First-principles data

r2SCAN gives Mn3Sr8N8 (C2/m) a maximum atomic magnetic moment μ_max of 3.16 μB, a magnetisation μ0M of 0.03 T, a magnitude of the spin polarization at the Fermi level of 91 % and an energy change from FM to the most stable non-FM ordering of -13 meV per magnetic atom.
r2SCAN predicts that a GaNb6Ta(312) slab (Pm-3) has a surface energy of 2.5 J m-2.
r2SCAN gives a neutral Bi vacancy in BiMg2O4 (Pmna) a net magnetic moment of the vacancy supercell relative to the pristine supercell of 0.00 μB.
r²SCAN+U predicts that Mo2V2O11 (R-3m) has a calculated minimum direct band gap of 1.00 eV.
r²SCAN+rVV10 gives CdHgMg2S4 (I-4) a compression modulus of 61 GPa.
r²SCAN+rVV10 predicts that Fe2Nb5VSe20 (Pm) has a formation energy from the elements of -0.7 eV atom⁻¹.
r2SCAN gives Ca2Co2Cl (P63/mmc) a formation energy from the elements of -0.8 eV atom⁻¹.
r²SCAN+D4 predicts that RhPrI (P4/nmm) has a formation energy from the elements of -1.0 eV atom⁻¹.
the study of a defect in HSE06 (in r²SCAN's lattice, along one configuration coordinate) gives the point defect Co_Zn in zincite (zinc oxide) a HSE06 full width at half maximum of the defect luminescence band at room temperature of 0.66 eV and a defect Huang-Rhys parameter calculated with HSE06 of 12.5.
PBE0 gives TcSc23Y8O48 (P2) an atomic volume of 13 A^3/atom.
r2SCAN predicts that magnesium orthosilicate (Mg2SiO4) (R-3) (spin-unpolarized) has an atomic volume of 12 A^3/atom. Experiment gives Mg2SiO4 (Pnma) a volume of 10.37 Å³/atom (295 K, diffraction).
the study of doping limits (r²SCAN+rVV10, against HSE06's band edges) predicts that cubic cadmium telluride has an E_CBM − E_pin for n-type doping of -0.28 eV, a p-type Fermi level limit above Ev of -0.25 eV and a lesser of the p-type doping limit above EV and the n-type doping limit below EC of -0.28 eV.
r²SCAN, against HSE06's band edges predicts that interstitial Ni in ZnAl2GeN4 (I-42m) has a donor level below the CBM of 1.96 eV and a deepest defect level measured from the nearest band edge of 1.96 eV.
PBEsol predicts that the (01-15) surface of MoB3 (R-3m) has a work function Φ of 4.3 eV.
r²SCAN+U+rVV10 gives Mg2NiO3 (C2/m) a compression modulus of 185 GPa.
RPBE gives YZn5 (P6/mmm) (remark: −1.06 eV and −1.52 eV on other faces) an E_ads of OH (RPBE) of -0.77 eV.
r2SCAN gives Pd6Al5 (P-1) (no spin) a formation energy from the elements of -0.8 eV atom⁻¹.
HSE06 gives hexagonal perovskite Ta4Ba5O15 a B (HSE06) of 125 GPa, an elastic shear modulus μ at the HSE06 level of 64 GPa and a Young's modulus calculated with HSE06 of 164 GPa.
r²SCAN+rVV10 predicts that sulfur (S) (P3221) has a magnetization M of 0.0 Bohr magnetons per atom.
r2SCAN gives the (100) surface of B2 ZrRu (Pm-3m) a surface energy of 2.4 J m-2.
r2SCAN predicts that NiGa2Se4 (I-4) (no spin) has a D_calc of 5.34 g cm⁻³, an atomisation energy per atom of 3.40 eV atom⁻¹ and an electronic DOS g(EF) of 1.161 per eV per atom.
r²SCAN+rVV10 gives Mg2ZnSe2S (P21) an area-weighted mean surface energy from the Wulff construction of 0.65 J m-2, a dominant facet family's share of the equilibrium crystal shape (ECS) area of 16 %, a Wulff shape flatness of 1.019 and an E_form (5 nm NP) of -1.166 eV atom⁻¹.
HSE06 gives Ca3TeO6 (P21/c) a calculated minimum direct band gap of 5.88 eV.
HSE06 gives BaSn(BO3)2 (R-3) an atomic volume of 13 A^3/atom.